Relaxed structures from a DFT study of Be on Ta's site in LiTaO3 (R3c)

They can include metastable forms and reference structures, such as a clean host or a free molecule. Learned potentials proposed many of the starting structures, and made any amorphous part.

A periodic cell (BeLi38O114Ta37, charge +2, atomic moments summing to 0.9 μB), relaxed in r2SCAN:
190
Lattice="7.706 10.3812 4.6005 12.8434 -1.483 -4.6005 -5.1374 11.8642 -4.6005" pbc="T T T"
O 8.369 8.987 -7.58
O 6.179 10.51 -7.605
O 8.598 11.632 -7.552
Be 7.712 10.375 -7.514
Li 10.251 8.854 -7.002
Li 5.169 8.962 -6.894
Li 7.732 13.299 -6.93
Ta 10.27 5.951 -6.184
Ta 2.557 10.382 -6.182
Ta 10.257 14.814 -6.175
O 9.612 7.563 -5.252
O 12.177 3.03 -5.227
O 9.273 4.641 -5.216
O 6.809 5.742 -5.214
O 11.901 5.756 -5.194
O 4.589 7.528 -5.221
O 1.561 9.039 -5.22
O 11.703 9.126 -5.225
O -0.907 10.174 -5.221
O 4.201 10.159 -5.195
O 1.908 11.896 -5.216
O 12.181 11.935 -5.217
O 9.227 13.449 -5.238
O 4.102 13.478 -5.224
O 6.778 14.461 -5.236
O 11.897 14.617 -5.215
O 9.613 16.337 -5.203
O 11.833 17.925 -5.222
O 6.825 9.267 -5.131
O 7.587 10.404 -5.087
O 6.886 11.56 -5.073
Li 2.569 7.39 -4.675
Li 10.259 2.954 -4.596
Li 12.912 7.383 -4.59
Li -0.028 11.876 -4.588
Li 7.691 16.32 -4.581
Li 12.862 16.312 -4.595
Li 7.757 7.412 -4.535
Li 4.963 11.83 -4.479
Li 10.37 12.049 -4.426
Ta 10.297 -0.047 -3.898
Ta 7.695 4.434 -3.878
Ta 12.817 4.437 -3.857
Ta 0.014 8.912 -3.864
Ta -2.621 13.341 -3.892
Ta 2.534 13.361 -3.875
Ta 12.876 13.366 -3.874
Ta 15.422 17.847 -3.89
Ta 10.359 8.726 -3.779
Ta 5.017 8.917 -3.797
Ta 7.753 13.411 -3.817
Ta 10.296 17.773 -3.85
O 6.143 7.604 -2.956
O 8.629 8.7 -2.965
O 10.855 10.414 -3.01
O 8.711 11.984 -2.967
O 8.647 -0.246 -2.923
O 5.772 1.524 -2.941
O 10.925 1.497 -2.929
O 3.575 3.127 -2.945
O 8.711 3.107 -2.926
O 13.821 3.116 -2.908
O 6.06 4.243 -2.921
O 11.191 4.216 -2.895
O 3.204 5.999 -2.934
O 8.354 5.98 -2.926
O 13.497 5.963 -2.904
O 11.26 7.45 -2.854
O 0.98 7.566 -2.9
O -1.645 8.7 -2.922
O 3.431 8.734 -2.864
O 13.72 8.659 -2.942
O 0.626 10.43 -2.893
O 5.763 10.42 -2.887
O 16.03 10.432 -2.933
O -1.602 12.014 -2.928
O 3.562 12.029 -2.923
O 13.839 12.029 -2.922
O 0.887 13.143 -2.915
O 6.07 13.117 -2.938
O 11.196 13.133 -2.935
O 16.328 13.146 -2.923
O -1.962 14.859 -2.921
O 3.2 14.87 -2.924
O 8.393 14.867 -2.888
O 13.505 14.9 -2.919
O 0.997 16.473 -2.93
O 6.163 16.451 -2.941
O 11.288 16.468 -2.889
O 16.414 16.519 -2.917
O 3.491 17.572 -2.938
O 8.632 17.583 -2.909
O 13.774 17.623 -2.916
O 10.928 19.298 -2.892
Li 7.689 1.461 -2.281
Li -0.03 5.931 -2.273
Li 5.128 5.925 -2.273
Li 15.426 5.891 -2.284
Li 7.705 10.366 -2.274
Li 12.841 10.38 -2.284
Li 5.124 14.832 -2.272
Li 15.44 14.842 -2.271
Li -0.025 14.85 -2.276
Li 7.719 19.288 -2.272
Li 10.244 5.826 -2.19
Li 2.513 10.421 -2.209
Li 10.328 14.844 -2.212
Ta 5.118 2.949 -1.583
Ta 10.255 2.9 -1.598
Ta -0.008 2.998 -1.598
Ta 2.524 7.373 -1.555
Ta 7.698 7.395 -1.595
Ta 17.942 7.391 -1.595
Ta -0.051 11.899 -1.59
Ta 5.12 11.879 -1.569
Ta 10.276 11.858 -1.592
Ta 15.421 11.861 -1.575
Ta 2.56 16.333 -1.581
Ta 12.89 16.336 -1.586
Ta 7.681 16.356 -1.553
Ta 5.163 20.743 -1.594
Ta 12.917 7.384 -1.529
O 1.926 0.049 -0.677
O 19.528 10.545 -0.683
O 11.922 11.625 -0.664
O 1.64 20.544 -0.678
O 4.118 1.636 -0.637
O 6.773 2.748 -0.627
O 1.631 2.772 -0.629
O 4.48 4.486 -0.63
O 9.671 4.462 -0.628
O 1.541 6.061 -0.608
O 6.689 6.096 -0.64
O 11.868 6.076 -0.601
O 4.195 7.188 -0.633
O 9.347 7.187 -0.629
O 14.535 7.218 -0.594
O 1.912 8.927 -0.608
O 7.054 8.944 -0.648
O 12.206 8.924 -0.64
O 17.313 8.93 -0.642
O 9.274 10.526 -0.643
O 14.412 10.533 -0.628
O 4.109 10.559 -0.612
O 1.588 11.631 -0.619
O 17.06 11.65 -0.635
O 6.78 11.676 -0.623
O 4.482 13.412 -0.628
O 9.642 13.388 -0.637
O 14.772 13.403 -0.624
O 1.556 14.996 -0.623
O 6.696 15.003 -0.625
O 11.847 15.033 -0.623
O 4.21 16.119 -0.626
O 9.347 16.108 -0.627
O 1.921 17.854 -0.634
O 7.034 17.854 -0.608
O 4.144 19.434 -0.637
Li 2.559 4.425 0.049
Li 7.703 4.439 0.029
Li 5.11 8.87 0.022
Li 10.296 8.885 0.041
Li 2.552 13.34 0.037
Li 12.842 13.347 0.029
Li 7.69 13.375 0.039
Li 15.432 8.916 0.053
Li 5.114 17.817 0.051
Ta 5.115 5.915 0.71
Ta 10.277 5.914 0.712
Ta 2.546 10.38 0.719
Ta 7.697 10.375 0.659
Ta 12.851 10.37 0.706
Ta 10.284 14.838 0.711
Ta 5.121 14.852 0.714
O 5.748 7.459 1.649
O 11.197 10.151 1.643
O 3.472 5.693 1.682
O 10.917 7.453 1.663
O 13.853 9.048 1.671
O 3.555 9.053 1.668
O 8.681 9.085 1.707
O 6.09 10.17 1.707
O 8.326 11.87 1.71
O 6.141 13.533 1.655
O 8.625 14.618 1.656
O 5.758 16.389 1.694
Li 7.685 7.412 2.318
Li 10.277 11.846 2.316
Li 5.136 11.876 2.313
Li 7.699 10.38 3.497

A periodic cell (BeLi16O48Ta15, charge -3), relaxed in r2SCAN with forces of up to 0.46 eV/Å left:
80
Lattice="5.1374 -8.8982 0 -5.1374 -8.8982 0 -5.1374 -2.9661 -9.201" pbc="T T T"
Li -5.099 -11.839 -9.185
Li 0.069 -11.85 -8.688
Ta -5.116 -14.837 -8.494
Ta -7.7 -10.369 -8.471
Ta -2.529 -10.398 -8.481
Ta -5.084 -5.915 -8.48
O -4.147 -19.384 -7.606
O -1.906 -8.833 -7.552
O -4.43 -4.47 -7.606
O -4.115 -16.16 -7.526
O -1.631 -15.05 -7.533
O -6.747 -15.042 -7.528
O -4.44 -13.309 -7.524
O -6.67 -11.699 -7.505
O -4.188 -10.593 -7.529
O -6.983 -8.833 -7.527
O -4.104 -7.293 -7.526
O -1.535 -11.629 -7.414
Li -2.433 -13.346 -6.852
Li -5.087 -8.909 -6.911
Li -0.02 -9.075 -6.827
Li -2.81 -4.154 -6.753
Ta -2.55 -16.316 -6.213
Ta -5.118 -11.895 -6.185
Ta -2.54 -7.393 -6.2
Be -0.74 -11.702 -5.975
O -1.065 -13.07 -5.258
O -3.54 -17.653 -5.249
O -3.182 -14.791 -5.24
O -6.041 -13.229 -5.203
O -3.494 -12.019 -5.185
O -0.676 -10.351 -5.2
O -5.76 -10.329 -5.229
O -3.552 -8.732 -5.229
O -6.039 -7.597 -5.212
O -0.902 -7.637 -5.24
O -3.193 -5.903 -5.218
O -3.325 -3.195 -5.158
Li 0.024 -14.622 -4.782
Li -7.732 -10.406 -4.787
Li -2.571 -10.334 -4.526
Li 0.029 -5.967 -4.495
Ta -0.003 -9.004 -3.952
Ta -2.475 -13.331 -3.924
Ta -5.122 -8.885 -3.901
Ta -2.587 -4.348 -3.947
O -4.153 -13.576 -2.954
O 0.675 -7.428 -2.978
O -1.497 -5.802 -2.963
O -1.613 -17.98 -2.909
O -1.511 -14.676 -2.941
O 0.95 -13.555 -2.907
O -1.889 -11.821 -2.89
O -4.109 -10.215 -2.929
O 1.039 -10.24 -2.91
O -1.634 -9.114 -2.915
O -4.436 -7.398 -2.902
O -1.831 -2.937 -2.848
Li 0.036 -11.882 -2.3
Li -2.483 -7.38 -2.271
Li 2.548 -7.388 -2.264
Li 0.072 -3.036 -2.241
Ta 0 -5.963 -1.658
Ta 0.056 -14.858 -1.603
Ta -2.553 -10.377 -1.576
Ta 2.627 -10.399 -1.602
O -3.538 -11.748 -0.668
O -0.953 -7.288 -0.666
O 1.689 -6.184 -0.663
O -3.417 -6.111 -0.669
O -0.602 -4.436 -0.67
O -0.95 -16.151 -0.605
O -0.603 -13.31 -0.629
O 1.595 -11.704 -0.624
O -0.896 -10.583 -0.609
O -3.175 -8.861 -0.608
O 1.976 -8.875 -0.599
O -0.899 -1.696 -0.602
Li 2.579 -4.511 -0.012
Li -2.485 -4.437 -0.018

A periodic cell (BeLi38O114Ta37, charge +3), relaxed in r2SCAN:
190
Lattice="7.706 10.3812 4.6005 12.8434 -1.483 -4.6005 -5.1374 11.8642 -4.6005" pbc="T T T"
O 8.339 8.99 -7.56
Be 7.693 10.396 -7.568
O 8.574 11.651 -7.582
O 6.167 10.531 -7.534
Li 5.131 8.938 -6.964
Li 10.23 8.864 -6.963
Li 7.753 13.349 -6.999
Ta 10.285 5.91 -6.186
Ta 2.582 10.375 -6.179
Ta 10.254 14.818 -6.178
O 12.19 3.024 -5.216
O 9.285 4.61 -5.211
O 6.821 5.715 -5.217
O 11.933 5.729 -5.211
O 4.635 7.546 -5.231
O 9.654 7.474 -5.21
O 1.592 9.057 -5.198
O 11.745 9.1 -5.217
O -0.896 10.186 -5.216
O 4.29 10.164 -5.24
O 1.939 11.895 -5.212
O 12.177 11.926 -5.206
O 9.19 13.446 -5.242
O 4.117 13.484 -5.208
O 6.79 14.476 -5.219
O 11.889 14.608 -5.212
O 9.614 16.335 -5.192
O 11.835 17.929 -5.218
O 9.084 10.237 -5.134
O 7.186 9.115 -5.035
O 7.767 10.289 -5.047
Li 12.883 7.417 -4.684
Li 10.274 2.947 -4.585
Li 2.55 7.391 -4.578
Li -0.005 11.878 -4.6
Li 12.849 16.303 -4.591
Li 7.699 16.385 -4.581
Li 7.848 7.237 -4.474
Li 10.296 11.971 -4.495
Li 4.927 11.861 -4.43
Ta 10.295 -0.031 -3.89
Ta 7.701 4.403 -3.87
Ta 12.819 4.452 -3.856
Ta -2.62 13.336 -3.888
Ta 2.534 13.368 -3.875
Ta 12.864 13.352 -3.876
Ta 10.292 17.774 -3.851
Ta 15.422 17.817 -3.902
Ta 10.36 8.747 -3.815
Ta 0.012 8.928 -3.848
Ta 5.011 8.915 -3.808
Ta 7.802 13.515 -3.774
O 6.152 7.617 -2.958
O 10.864 10.413 -2.982
O 5.812 10.452 -2.979
O 8.689 12.018 -2.967
O 6.096 13.095 -3.004
O 8.655 -0.228 -2.919
O 5.776 1.528 -2.933
O 10.941 1.505 -2.916
O 3.578 3.132 -2.933
O 8.719 3.093 -2.91
O 13.836 3.128 -2.915
O 6.061 4.236 -2.918
O 11.198 4.222 -2.883
O 3.217 6.011 -2.934
O 8.342 5.97 -2.925
O 13.502 5.967 -2.898
O 11.267 7.481 -2.852
O 1.004 7.583 -2.902
O -1.631 8.702 -2.898
O 3.45 8.742 -2.874
O 8.632 8.692 -2.943
O 13.746 8.677 -2.929
O 0.634 10.444 -2.885
O 16.052 10.43 -2.935
O -1.613 12.016 -2.9
O 3.568 12.031 -2.927
O 13.844 12.026 -2.92
O 0.888 13.147 -2.912
O 11.188 13.134 -2.931
O 16.338 13.135 -2.934
O -1.968 14.857 -2.911
O 3.207 14.875 -2.918
O 13.498 14.892 -2.917
O 1 16.475 -2.926
O 6.177 16.458 -2.934
O 11.298 16.482 -2.884
O 16.425 16.512 -2.913
O 3.493 17.579 -2.934
O 8.629 17.603 -2.904
O 13.78 17.611 -2.924
O 10.926 19.313 -2.908
O 8.461 14.933 -2.849
Li 7.693 1.454 -2.271
Li -0.015 5.933 -2.273
Li 5.135 5.92 -2.274
Li 15.424 5.907 -2.268
Li 12.854 10.381 -2.269
Li 5.136 14.828 -2.28
Li 15.431 14.824 -2.269
Li -0.027 14.856 -2.27
Li 7.724 19.307 -2.281
Li 10.252 5.853 -2.197
Li 2.518 10.431 -2.198
Li 7.706 10.39 -2.236
Li 10.374 14.855 -2.188
Ta 10.264 2.911 -1.583
Ta -0.002 2.996 -1.589
Ta 5.117 2.95 -1.576
Ta 7.695 7.388 -1.576
Ta 17.953 7.389 -1.59
Ta -0.037 11.903 -1.588
Ta 5.132 11.868 -1.588
Ta 10.28 11.871 -1.591
Ta 15.431 11.855 -1.58
Ta 2.568 16.324 -1.579
Ta 12.903 16.326 -1.589
Ta 5.174 20.748 -1.591
Ta 2.534 7.365 -1.541
Ta 12.913 7.395 -1.54
Ta 7.691 16.393 -1.522
O 1.928 0.049 -0.672
O 9.272 10.527 -0.654
O 19.537 10.54 -0.67
O 11.92 11.633 -0.654
O 4.513 13.412 -0.658
O 1.653 20.546 -0.666
O 4.121 1.635 -0.625
O 6.777 2.75 -0.619
O 1.643 2.769 -0.632
O 4.482 4.487 -0.618
O 9.674 4.468 -0.615
O 1.561 6.059 -0.598
O 6.685 6.087 -0.635
O 11.862 6.096 -0.6
O 4.208 7.198 -0.626
O 9.346 7.195 -0.624
O 14.533 7.207 -0.601
O 1.93 8.936 -0.614
O 7.046 8.937 -0.64
O 12.22 8.933 -0.633
O 17.334 8.925 -0.619
O 14.418 10.535 -0.627
O 4.132 10.554 -0.63
O 1.606 11.64 -0.617
O 17.069 11.649 -0.629
O 6.792 11.668 -0.644
O 9.646 13.398 -0.626
O 14.776 13.392 -0.623
O 1.552 14.998 -0.622
O 6.71 15.009 -0.637
O 11.847 15.041 -0.62
O 4.214 16.118 -0.623
O 9.346 16.135 -0.594
O 1.926 17.854 -0.629
O 7.032 17.884 -0.594
O 4.152 19.441 -0.621
Li 7.712 4.444 0.035
Li 5.118 8.874 0.041
Li 10.307 8.892 0.03
Li 2.566 13.345 0.03
Li 12.84 13.345 0.03
Li 7.698 13.373 0.047
Li 2.557 4.418 0.056
Li 15.436 8.903 0.055
Li 5.116 17.811 0.052
Ta 5.113 5.914 0.722
Ta 10.284 5.916 0.722
Ta 2.554 10.382 0.719
Ta 7.707 10.375 0.659
Ta 12.863 10.372 0.712
Ta 5.135 14.839 0.707
Ta 10.284 14.842 0.721
O 6.153 13.522 1.648
O 3.475 5.696 1.701
O 5.759 7.456 1.659
O 10.922 7.457 1.671
O 3.571 9.058 1.669
O 8.69 9.089 1.711
O 13.874 9.061 1.688
O 6.102 10.171 1.714
O 11.209 10.153 1.651
O 8.332 11.868 1.709
O 8.632 14.624 1.667
O 5.781 16.373 1.677
Li 7.692 7.414 2.304
Li 5.15 11.875 2.314
Li 10.278 11.851 2.318
Li 7.705 10.381 3.448

A periodic cell (BeLi38O114Ta37, charge +3), relaxed in r2SCAN with forces of up to 0.17 eV/Å left:
190
Lattice="7.706 10.3812 4.6005 12.8434 -1.483 -4.6005 -5.1374 11.8642 -4.6005" pbc="T T T"
O 8.398 8.984 -7.68
O 8.578 11.696 -7.62
O 6.225 10.543 -7.485
Be 7.783 10.373 -7.349
Li 10.246 8.856 -6.999
Li 7.747 13.384 -7.011
Li 5.163 8.956 -6.944
Ta 10.24 5.922 -6.194
Ta 2.581 10.374 -6.177
Ta 10.249 14.825 -6.175
O 8.516 10.478 -5.589
O 12.188 3.026 -5.206
O 9.277 4.616 -5.198
O 6.81 5.714 -5.206
O 11.896 5.738 -5.206
O 4.579 7.517 -5.207
O 9.605 7.535 -5.228
O 1.582 9.045 -5.192
O 6.809 9.125 -5.197
O 11.709 9.114 -5.242
O -0.902 10.19 -5.206
O 4.254 10.159 -5.2
O 1.928 11.891 -5.208
O 12.158 11.938 -5.202
O 4.11 13.478 -5.201
O 9.191 13.455 -5.242
O 6.786 14.467 -5.213
O 11.887 14.609 -5.21
O 9.614 16.335 -5.182
O 11.827 17.924 -5.215
O 7.617 10.072 -4.715
Li 10.28 2.933 -4.57
Li 2.558 7.38 -4.582
Li 0.003 11.883 -4.625
Li 12.839 16.295 -4.593
Li 7.698 16.381 -4.582
Li 10.304 11.998 -4.46
Li 7.796 7.254 -4.446
Li 4.908 11.85 -4.399
Ta 10.332 -0.058 -3.86
Ta 7.704 4.404 -3.868
Ta 0.01 8.922 -3.883
Ta -2.572 13.36 -3.923
Ta 2.536 13.366 -3.875
Ta 12.868 13.356 -3.861
Ta 15.415 17.832 -3.908
Ta 12.815 4.49 -3.842
Ta 10.404 8.71 -3.785
Ta 4.996 8.883 -3.79
Ta 7.798 13.503 -3.772
Ta 10.292 17.773 -3.838
O 8.651 8.675 -2.954
O 10.851 10.402 -2.996
O 8.698 12.002 -2.99
O 6.095 13.07 -3.007
O 8.67 -0.247 -2.899
O 5.773 1.529 -2.934
O 10.936 1.509 -2.91
O 3.571 3.127 -2.932
O 8.712 3.094 -2.899
O 13.834 3.143 -2.915
O 6.055 4.239 -2.916
O 11.196 4.22 -2.874
O 3.201 6.006 -2.924
O 8.343 5.966 -2.919
O 0.964 7.598 -2.854
O 6.148 7.598 -2.939
O -1.611 8.705 -2.858
O 3.408 8.723 -2.865
O 13.742 8.704 -2.87
O 5.766 10.422 -2.936
O 16.041 10.422 -2.929
O -1.634 12.031 -2.896
O 3.554 12.033 -2.916
O 13.843 12.03 -2.908
O 0.872 13.137 -2.919
O 11.187 13.131 -2.928
O 16.336 13.128 -2.924
O -1.957 14.871 -2.921
O 3.2 14.868 -2.918
O 13.5 14.897 -2.911
O 6.176 16.444 -2.927
O 0.999 16.464 -2.925
O 11.301 16.471 -2.887
O 16.422 16.503 -2.919
O 3.494 17.563 -2.929
O 8.628 17.593 -2.892
O 13.788 17.625 -2.899
O 10.936 19.302 -2.886
O 13.521 5.944 -2.838
O 11.254 7.445 -2.812
O 0.605 10.409 -2.835
O 8.452 14.916 -2.837
Li 7.696 1.447 -2.284
Li -0.033 5.931 -2.259
Li 5.134 5.914 -2.259
Li 12.841 10.395 -2.251
Li 5.127 14.816 -2.278
Li 15.417 14.811 -2.268
Li -0.027 14.873 -2.253
Li 7.723 19.303 -2.32
Li 10.237 5.834 -2.168
Li 15.434 5.896 -2.248
Li 2.515 10.424 -2.186
Li 7.709 10.383 -2.235
Li 10.373 14.844 -2.189
Ta 10.261 2.907 -1.578
Ta -0.013 3.009 -1.585
Ta 5.13 2.963 -1.594
Ta 7.7 7.394 -1.565
Ta 17.941 7.383 -1.594
Ta 15.443 11.839 -1.565
Ta -0.043 11.932 -1.583
Ta 5.122 11.854 -1.564
Ta 10.273 11.857 -1.588
Ta 2.561 16.32 -1.574
Ta 12.894 16.33 -1.581
Ta 5.16 20.737 -1.591
Ta 2.54 7.36 -1.533
Ta 12.924 7.39 -1.535
Ta 7.683 16.379 -1.517
Li -0.017 8.924 -0.863
O 1.947 0.055 -0.677
O 11.917 11.621 -0.658
O 4.151 19.412 -0.652
O 1.64 20.519 -0.684
O 4.133 1.638 -0.629
O 6.774 2.749 -0.619
O 1.646 2.778 -0.635
O 4.48 4.491 -0.624
O 9.674 4.461 -0.609
O 1.543 6.068 -0.586
O 6.693 6.084 -0.628
O 11.863 6.093 -0.582
O 4.207 7.199 -0.619
O 9.346 7.182 -0.612
O 14.532 7.213 -0.569
O 1.914 8.936 -0.609
O 7.054 8.939 -0.637
O 12.213 8.925 -0.612
O 17.354 8.915 -0.592
O 9.263 10.529 -0.646
O 14.42 10.532 -0.611
O 19.546 10.539 -0.644
O 4.11 10.556 -0.616
O 1.579 11.642 -0.599
O 17.074 11.629 -0.611
O 6.786 11.664 -0.634
O 4.509 13.413 -0.65
O 9.64 13.391 -0.628
O 14.783 13.387 -0.614
O 1.547 14.984 -0.622
O 6.71 15.001 -0.618
O 11.841 15.032 -0.618
O 4.21 16.106 -0.619
O 9.34 16.131 -0.586
O 1.912 17.839 -0.63
O 7.013 17.87 -0.583
Li 7.715 4.446 0.044
Li 5.119 8.884 0.047
Li 10.297 8.889 0.033
Li 12.841 13.333 0.009
Li 5.092 17.79 0.039
Li 2.54 4.441 0.064
Li 15.446 8.91 0.061
Li 2.563 13.335 0.053
Li 7.697 13.357 0.057
Ta 5.119 5.908 0.725
Ta 10.289 5.911 0.73
Ta 2.512 10.367 0.737
Ta 7.701 10.38 0.691
Ta 12.855 10.363 0.714
Ta 5.126 14.835 0.714
Ta 10.28 14.833 0.719
O 3.478 5.7 1.701
O 10.932 7.45 1.676
O 5.753 7.453 1.657
O 3.549 9.052 1.681
O 8.694 9.076 1.704
O 13.874 9.056 1.696
O 11.207 10.148 1.658
O 6.078 10.167 1.704
O 8.331 11.881 1.705
O 6.144 13.52 1.667
O 8.625 14.625 1.672
O 5.757 16.377 1.694
Li 7.688 7.405 2.309
Li 10.27 11.842 2.298
Li 5.136 11.865 2.329
Li 7.712 10.367 3.682

A periodic cell (BeLi16O48Ta15, charge +3), relaxed in r2SCAN with forces of up to 0.28 eV/Å left:
80
Lattice="5.1374 -8.8982 0 -5.1374 -8.8982 0 -5.1374 -2.9661 -9.201" pbc="T T T"
Li -5.008 -11.917 -9.185
Li -2.597 -16.164 -9.087
Li -2.594 -7.374 -9.088
Ta -5.196 -14.781 -8.498
Ta -7.441 -10.394 -8.538
Ta -5.114 -5.848 -8.498
Ta -2.565 -10.399 -8.42
O -4.21 -18.756 -8.321
O -4.549 -4.26 -7.61
O -4.09 -16.025 -7.522
O -6.792 -15.011 -7.48
O -1.618 -14.99 -7.513
O -4.587 -13.238 -7.514
O -4.258 -10.583 -7.512
O -6.981 -8.821 -7.517
O -1.933 -8.848 -7.486
O -4.117 -7.17 -7.507
O -6.821 -11.715 -7.398
O -1.575 -11.685 -7.448
Li -5.134 -17.57 -6.99
Li -2.743 -13.391 -7.004
Li -5.076 -8.844 -6.842
Li -2.746 -4.398 -6.787
Be -0.458 -12.441 -6.706
Ta -2.533 -16.307 -6.224
Ta -5.182 -11.819 -6.153
Ta -2.594 -7.4 -6.182
O -3.649 -17.653 -5.314
O -3.118 -14.689 -5.273
O -0.794 -13.164 -5.264
O -6.204 -13.122 -5.152
O -3.497 -12.029 -5.218
O 0.133 -11.852 -5.176
O -5.804 -10.298 -5.195
O -3.614 -8.695 -5.217
O -0.901 -7.702 -5.244
O -6.074 -7.579 -5.192
O -3.174 -5.871 -5.161
O -3.621 -3.205 -5.202
Li -5.143 -14.779 -4.805
Li -5.059 -5.968 -4.611
Li -2.763 -10.299 -4.459
Li 2.546 -10.349 -4.512
Ta -2.665 -13.263 -3.908
Ta -5.184 -8.845 -3.859
Ta 0.118 -8.707 -3.813
Ta -2.535 -4.52 -3.763
O -1.586 -9.151 -3.056
O -1.894 -11.791 -2.982
O 1.019 -10.174 -2.989
O -1.681 -17.975 -2.924
O -1.646 -14.635 -2.948
O -4.249 -13.469 -2.912
O -4.111 -10.157 -2.93
O -4.528 -7.318 -2.881
O 0.743 -7.267 -2.887
O -1.95 -2.91 -2.917
O 0.94 -13.566 -2.805
O -1.577 -5.836 -2.829
Li -2.596 -7.517 -2.44
Li 0.031 -11.789 -2.328
Li -5.179 -11.72 -2.275
Li 2.576 -7.447 -2.153
Ta -0.231 -14.774 -1.664
Ta -2.542 -10.362 -1.607
Ta 2.554 -10.366 -1.577
Ta 0.058 -5.796 -1.535
O -1.117 -16.14 -0.676
O -3.094 -8.771 -0.688
O -0.92 -1.664 -0.661
O -0.718 -13.27 -0.599
O -3.56 -11.658 -0.637
O 1.533 -11.66 -0.622
O -0.9 -10.543 -0.648
O 1.928 -8.825 -0.611
O -0.904 -7.247 -0.612
O 1.632 -6.074 -0.554
O -0.685 -4.354 -0.598
O 1.424 -15.038 -0.331
Li -5.078 -8.813 -0.07

A periodic cell (BeLi16O48Ta15, atomic moments summing to 0.9 μB), relaxed in r2SCAN with forces of up to 0.45 eV/Å left:
80
Lattice="5.1374 -8.8982 0 -5.1374 -8.8982 0 -5.1374 -2.9661 -9.201" pbc="T T T"
Li -2.666 -16.362 -9.169
Li -2.575 -7.44 -9.154
Li -5.164 -11.888 -9.144
Li -0.116 -11.815 -8.9
Ta -5.232 -6.145 -8.615
Ta -5.158 -14.837 -8.458
Ta -2.619 -10.361 -8.491
Ta -7.767 -10.415 -8.408
O -1.703 -11.697 -7.679
O -4.147 -16.14 -7.469
O -6.798 -15.006 -7.495
O -1.646 -15.033 -7.504
O -4.488 -13.288 -7.53
O -6.689 -11.71 -7.476
O -4.27 -10.557 -7.507
O -7.078 -8.852 -7.501
O -1.943 -8.81 -7.537
O -4.159 -7.274 -7.511
O -4.183 -19.531 -7.385
O -4.529 -4.47 -7.388
Li -2.513 -13.287 -6.988
Li -0.074 -8.98 -6.858
Li -5.156 -8.913 -6.83
Li -2.557 -4.39 -6.755
O -0.187 -12.894 -6.383
Ta -2.553 -16.313 -6.164
Ta -5.108 -11.877 -6.192
Ta -2.577 -7.412 -6.178
Be 0.524 -11.352 -5.963
O -3.383 -12.102 -5.253
O -3.089 -14.704 -5.214
O -6.084 -13.187 -5.195
O -5.731 -10.354 -5.186
O -0.483 -10.376 -5.189
O -3.548 -8.749 -5.195
O -0.938 -7.661 -5.217
O -6.032 -7.641 -5.216
O -3.202 -5.865 -5.224
O -3.379 -3.075 -5.152
O -3.523 -17.588 -5.146
Li -2.42 -10.448 -4.743
Li -0.133 -6.002 -4.552
Li -5.031 -6.076 -4.466
Li -2.499 -1.445 -4.477
Ta -0.026 -9.011 -3.927
Ta -5.12 -8.925 -3.863
Ta -2.612 -4.335 -3.917
Ta -2.765 -13.33 -3.776
O -1.539 -14.594 -3.009
O 0.63 -7.343 -2.964
O -1.628 -18.015 -2.903
O 0.908 -13.542 -2.927
O -1.928 -11.829 -2.931
O -4.147 -10.237 -2.871
O 1.017 -10.218 -2.866
O -1.657 -9.122 -2.891
O -4.495 -7.355 -2.927
O -1.579 -5.757 -2.932
O -4.316 -13.464 -2.845
O -1.906 -2.905 -2.847
Li -0.015 -11.862 -2.26
Li -2.597 -7.391 -2.309
Li 2.553 -7.419 -2.277
Li -0.063 -2.891 -2.265
Ta -0.013 -14.825 -1.581
Ta -2.585 -10.357 -1.559
Ta -0.077 -6.104 -1.639
Ta 2.551 -10.358 -1.532
O -1.069 -16.108 -0.677
O 1.856 -8.808 -0.676
O 1.578 -6.087 -0.67
O -0.641 -13.289 -0.61
O -3.604 -11.693 -0.56
O 1.561 -11.697 -0.58
O -0.943 -10.6 -0.602
O -1.049 -7.327 -0.61
O -3.538 -6.177 -0.574
O -0.755 -4.484 -0.608
O -0.928 -1.696 -0.55
O -3.247 -8.883 -0.549
